1. SrSi2-type barium silicide, +2.4% biaxial strain parallel to (001), zero out-of-plane strain: DFT-r2SCAN calculated smallest direct gap 0.183 eV [lab value: BaSi2 (Pnma): smallest direct gap = 1.39 eV (film, 500 nm, 295 K, direct absorption edge from photocurrent spectrum)]
2. trigonal Cu2CaSe2 (space group #164): HISS+SOC lowest optical phonon at the zone centre (negative if imaginary) 60.12 cm⁻¹
3. orthorhombic MgSb2 (space group #33): DFT-r2SCAN formation energy -0.22 eV/atom
4. orthorhombic CdAg2GeS2Se2 (space group #42): r²SCAN+SOC calculated smallest direct gap 0.524 eV